Experimentally, InN (F-43m) has a highest zone-centre phonon of 457 cm⁻¹ (film, Raman scattering). PET-MAD, harmonic, on a structure that the potential relaxed and DFT didn't predicts that w-indium mononitride (remark: without LO-TO splitting) has a highest-frequency Γ mode without LO–TO splitting of 572 cm-1.

As measured, CsI (Pm-3m) has a highest zone-centre phonon of 63.7 cm⁻¹ (give or take 1.7). MS2 predicts that CsCl-type caesium iodide (remark: without LO-TO splitting) has a highest-frequency Γ mode without LO–TO splitting of 55 cm-1.

revTPSS gives skutterudite CoAs3 (Im-3) (remark: without LO-TO splitting) a highest-frequency Γ mode without LO–TO splitting of 328 cm-1.

Measurements on BeO (P63mc) find a highest zone-centre phonon of 1097 cm⁻¹ (bromellite, Raman). B3LYP predicts that wurtzite BeO (P63mc) (remark: without LO-TO splitting) has a highest-frequency Γ mode without LO–TO splitting of 898 cm-1.

Experiment gives SiC (F-43m) a highest zone-centre phonon of 797.5 cm⁻¹ (3C (zinc blende), 292 K, FTIR reflectance). AM05 gives 3C-SiC (F-43m) (remark: without LO-TO splitting) a highest-frequency Γ mode without LO–TO splitting of 788 cm-1.

When FeSi (P213) is measured, the highest zone-centre phonon is 454 cm⁻¹ (cubic B20, single crystal, 4 K, far-infrared reflectivity). rVV10 predicts that epsilon-FeSi (P213) (remark: without LO-TO splitting) has a highest-frequency Γ mode without LO–TO splitting of 464 cm-1.

As measured, TlBr (Pm-3m) has a zone-centre TO phonon of 43 cm⁻¹ (table mostly at 300 K). PBE0 gives B2 thallous bromide (remark: without LO-TO splitting) a highest-frequency Γ mode without LO–TO splitting of 23 cm-1.

Experiment gives CdF2 (Fm-3m) a highest zone-centre phonon of 315 cm⁻¹ (300 K, Raman scattering). HSEsol predicts that fluorite cadmium difluoride (remark: without LO-TO splitting) has a highest-frequency Γ mode without LO–TO splitting of 314 cm-1.

revTPSS gives Ba2YCu3O7 (Pmmm) (remark: without LO-TO splitting) a highest-frequency Γ mode without LO–TO splitting of 580 cm-1.

HSEsol predicts that bismuthinite (bismuth trisulfide) (remark: without LO-TO splitting) has a highest-frequency Γ mode without LO–TO splitting of 314 cm-1.

Measurements on LuVO4 (I41/amd) find a highest zone-centre phonon of 899 cm⁻¹ (Raman). HSEsol predicts that zircon lutetium vanadate (remark: without LO-TO splitting) has a highest-frequency Γ mode without LO–TO splitting of 962 cm-1.

When GaP (F-43m) is measured, the highest zone-centre phonon is 367 cm⁻¹ (zinc blende, Raman spectroscopy). B3LYP gives zinc blende gallium monophosphide (F-43m, #216) (remark: without LO-TO splitting) a highest-frequency Γ mode without LO–TO splitting of 349 cm-1.

rVV10 gives cryolite-type potassium hexafluoroyttrate (P2_1/c, #14) (remark: without LO-TO splitting) a highest-frequency Γ mode without LO–TO splitting of 453 cm-1.

Measurements on RbF (Fm-3m) find a highest zone-centre phonon of 156 cm⁻¹ (far-infrared reflection). RPBE predicts that rock salt rubidium fluoride (remark: without LO-TO splitting) has a highest-frequency Γ mode without LO–TO splitting of 108 cm-1.

When Co3O4 (Fd-3m) is measured, the highest zone-centre phonon is 697 cm⁻¹ (spinel, powder, Raman). rVV10 predicts that Co3O4 (Fd-3m) (remark: without LO-TO splitting) has a highest-frequency Γ mode without LO–TO splitting of 621 cm-1.

Measurements on GaTe (C2/m) find a highest zone-centre phonon of 283 cm⁻¹ (monoclinic layered, single crystal, 300 K, micro-Raman). HSEsol gives monoclinic GaTe (C2/m) (remark: without LO-TO splitting) a highest-frequency Γ mode without LO–TO splitting of 290 cm-1.

Measurements on YbPO4 (I41/amd) find a highest zone-centre phonon of 1065 cm⁻¹ (295 K, micro-Raman). PET-OMat, harmonic, on a structure that the potential relaxed and DFT didn't predicts that xenotime ytterbium(III) phosphate (remark: without LO-TO splitting) has a highest-frequency Γ mode without LO–TO splitting of 1023 cm-1.

Measurements on TlCl (Pm-3m) find a zone-centre TO phonon of 63.7 cm⁻¹ (single crystal, 298 K). vdW-DF-cx predicts that TlCl (thallous chloride) (Pm-3m, #221) (remark: without LO-TO splitting) has a highest-frequency Γ mode without LO–TO splitting of 62 cm-1.

optB86b-vdW gives orthorhombic aluminium tungstate (remark: without LO-TO splitting) a highest-frequency Γ mode without LO–TO splitting of 1033 cm-1.

In the lab, ZrSiS (P4/nmm) shows a highest zone-centre phonon of 347 cm⁻¹ (tetragonal PbFCl-type, single crystal, 300 K, Raman spectroscopy). rVV10 gives ZrSiS (P4/nmm) (remark: without LO-TO splitting) a highest-frequency Γ mode without LO–TO splitting of 334 cm-1.

In experiments on YTiO3 (Pnma), the highest zone-centre phonon is 650 cm⁻¹ (single crystal, 80 K, polarized Raman scattering). r²SCANh gives perovskite YTiO3 (Pnma) (remark: without LO-TO splitting) a highest-frequency Γ mode without LO–TO splitting of 653 cm-1.

As measured, Zn (P63/mmc) has a highest zone-centre phonon of 4.57 THz (hcp, 80 K, Γ3+ mode). HSE06+D3 predicts that hcp zinc metal (remark: without LO-TO splitting) has a highest-frequency Γ mode without LO–TO splitting of 161 cm-1.

When ZnO (P63mc) is measured, the highest zone-centre phonon is 552 cm⁻¹ (the silent B1 mode, at 10 K, by inelastic neutron scattering, on a single crystal). vdW-DF2 predicts that wurtzite zinc monoxide (remark: without LO-TO splitting) has a highest-frequency Γ mode without LO–TO splitting of 490 cm-1.

In experiments on MoO3 (Pnma), the highest zone-centre phonon is 996 cm⁻¹ (orthorhombic alpha, 300 K, micro-Raman). PET-MAD, harmonic, on a structure that the potential relaxed and DFT didn't gives alpha-molybdic oxide (remark: without LO-TO splitting) a highest-frequency Γ mode without LO–TO splitting of 1016 cm-1.

When BaWO4 (I41/a) is measured, the highest zone-centre phonon is 926 cm⁻¹ (scheelite, single crystal, 300 K, Raman scattering). vdW-DF-cx predicts that scheelite-type barium tungsten oxide (remark: without LO-TO splitting) has a highest-frequency Γ mode without LO–TO splitting of 918 cm-1.

HSEsol predicts that Ca12Al14O33 (dodecacalcium hepta-aluminate) (I-4, #82) (remark: without LO-TO splitting) has a highest-frequency Γ mode without LO–TO splitting of 946 cm-1.

When LiH (Fm-3m) is measured, the highest zone-centre phonon is 590.4 cm⁻¹ (zone-centre TO phonon). MS2 predicts that NaCl-type lithium hydride (remark: without LO-TO splitting) has a highest-frequency Γ mode without LO–TO splitting of 631 cm-1.

revTPSS gives Ti2AlC MAX phase (P6_3/mmc, #194) (remark: without LO-TO splitting) a highest-frequency Γ mode without LO–TO splitting of 662 cm-1.

Experimentally, CaWO4 (I41/a) has a highest zone-centre phonon of 912 cm⁻¹ (scheelite, single crystal, Raman, Ag mode). PBE+U gives scheelite calcium wolframate (remark: without LO-TO splitting) a highest-frequency Γ mode without LO–TO splitting of 890 cm-1.

Experiment gives CrN (Fm-3m) a highest zone-centre phonon of 403 cm⁻¹ (film, 300 K, far-infrared ellipsometry). RPBE gives B1 chromium(III) nitride (remark: without LO-TO splitting) a highest-frequency Γ mode without LO–TO splitting of 505 cm-1.

Measurements on CaO (Fm-3m) find a highest zone-centre phonon of 295 cm⁻¹ (infrared dielectric response). optB86b-vdW predicts that rock salt calcia (remark: without LO-TO splitting) has a highest-frequency Γ mode without LO–TO splitting of 280 cm-1.

PBE+D3 predicts that RbFeMo2O8 (rubidium iron molybdate) (P-3m1, #164) (remark: D3 may have made this false; without LO-TO splitting) has a highest-frequency Γ mode without LO–TO splitting of 933 cm-1.